According to PBEsol, the potassium scandium ruthenium oxide KScRu2O6 (space group #123) has a DOS within ~0.2 eV of E_F of 0.578 states/eV per atom.

According to PET-OMat-S+D3(BJ) (machine-learned potential), W3MoSe6Te2 (space group Pmm2) has a B_0 of 53 GPa.

At the PBEsol level, C4 Nb1 Si3 (space group #156) shows a DOS within ~0.2 eV of E_F of 0.421 states/eV per atom.

According to MACE-MPA-0 (machine-learned potential), the potassium lanthanum ruthenium sulfide KLaRu2S6 (space group #123) has a C44 of 6.22 GPa.

At the GW (G0W0 from PBEsol) level, the lithium arsenide Li3As (space group #139) (with the lattice vectors of Li3Sb) shows a theoretical E_g (direct) of 2.024 eV.

At the PBEsol level, Cd5 S2 Se2 Te1 (space group #119) (uniaxial [001] strain of -1.5%) (remark: without LO-TO splitting) shows a highest optical phonon frequency at Γ of 266 1/cm.

According to rev-vdW-DF2, Pb4SiC3 (space group P3m1) (at 4 GPa) has a DOS within ~0.2 eV of E_F of 0.306 states/eV per atom.

According to rev-vdW-DF2, Y2Sc2AlN5 (space group R3m) (remark: doubtful: the gap is so narrow that the bands may be crossed or inverted) has a theoretical VBM–CBM gap of 0.12 eV.

At the SevenNet-0 (machine-learned potential) level, the magnesium cadmium zinc sulfide MgCdZn6S8 (space group #111) shows a polycrystalline shear modulus in the Voigt-Reuss-Hill approximation of 26.91 GPa, an isotropic Young's modulus in the Voigt–Reuss–Hill (VRH) scheme of 71.11 GPa, a C11 of 88.99 GPa, a C12 of 54.97 GPa, a C13 of 54.87 GPa and a C33 of 88.40 GPa.

At the rev-vdW-DF2 level, the tungsten molybdenum telluride WMoTe4 (space group #164) (uniaxial [0001] strain of +1%) shows a cell parameter a of 3.533 Å, a lattice parameter c of 28.46 Å, a ρ_calc of 8.533 g/cc, an avg. NN distance r_NN of 2.735 Å, a minimum first-shell distance around Te of 2.732 Å and a maximum distance from Te to its first-shell neighbors of 2.737 Å.

According to PBEsol, the gallium arsenide GaAs has a ν_VRH of 0.242, an empirically predicted hardness H_V of 6.520 GPa, an aggregate compressional wave velocity V_P of 4.898 km s⁻¹, an aggregate shear-wave velocity V_S of 2.857 km s⁻¹ and an elastic-constant Debye temperature T_D of 333.2 K. In the lab, it shows a Poisson's ratio of 0.23, a nanoindentation hardness of 8.4 GPa, a longitudinal speed of sound of 5.12 km/s, a transverse speed of sound of 3.35 km/s (single crystal, 300 K, piezoelectrically active shear mode) and a Debye temperature of 344 K (cubic).

According to PBE+D3(BJ), the tantalum tungsten selenide TaWSe4 (space group #187) has an average volume per atom of 20.6 Å3/atom.

At the HSE06@PBE level, the cadmium tin oxide CdSnO3 (space group #155) (with the lattice vectors of ZnSnO3) shows a theoretical E_g (direct) of 2.675 eV. In experiments on unstrained CdSnO3 (Pnma), the band gap is 3.0 eV (powder).

At the PBE level, kappa-Al2O3 (biaxially strained by -2.4% in the (010) plane) shows a conduction-band effective mass of 0.38 m₀.

At the PBEsol level, Ca2TiSiO6 (space group P4/mmm) (+1% uniaxial strain along [110]) shows a cell parameter a of 3.763 Å, a lattice parameter c of 7.318 Å, a ρ_calc of 4.041 g/cc, an avg. NN distance r_NN of 1.967 Å, a minimum first-shell distance around O of 1.713 Å and a maximum distance from O to its first-shell neighbors of 1.881 Å.

According to MACE-MPA-0 (machine-learned potential), W6RhPt (space group P4/mmm) (-1% biaxial strain in the (001) plane) has an average volume per atom of 15.5 Å3/atom.

According to PBE, Ge2 S1 Te1 (space group #8) (+2.4% [100] uniaxial strain, lateral dimensions fixed) has an avg. NN distance r_NN of 2.596 Å and a minimum first-shell distance around Ge of 2.490 Å.

At the PET-OMAD-S (machine-learned potential) level, Be3 S4 Se2 Zn3 (space group #8) (uniaxial [001] strain of +1%) shows an average volume per atom of 17.6 Å3/atom.

According to MACE-MPA-0 (machine-learned potential), the beryllium cadmium oxide Be3CdO4 (space group #121) has an E_f of -2.23 eV/atom.

According to PBE, TaW4 intermetallic (space group #69) (remark: doubtful: it includes the strain energy of another functional's geometry) has an E_f of -0.04 eV/atom.

At the MS2 level, the magnesium cadmium zinc oxide MgCdZn8O10 (space group #156) shows a reciprocal of the direction-averaged inverse hole effective mass of 0.754 m₀.

At the r2SCAN+D3(BJ) level, Se (space group #14) shows a cell parameter a of 9.286 Å, a b-axis lattice constant of 8.122 Å, a lattice parameter c of 12.94 Å, a ρ_calc of 4.304 g/cc, an avg. NN distance r_NN of 2.338 Å and a β angle of the conventional unit cell of 92.33 degrees. In the lab, Se (P21/c) shows a = 9.2, b = 8, c = 12.735 Å (single crystal, 150 K, single-crystal X-ray diffraction, on the paper's own axes) and a density of 4.8 g/cm³ (β).

At the PBEsol level, the magnesium cadmium scandium selenide MgCdSc4Se8 (space group #216) shows an E_f of -1.48 eV/atom.

According to PBEsol, Hf2Ag intermetallic (space group #139) has a lowest optical phonon frequency at Γ (imaginary shown as negative) of 108.8 1/cm.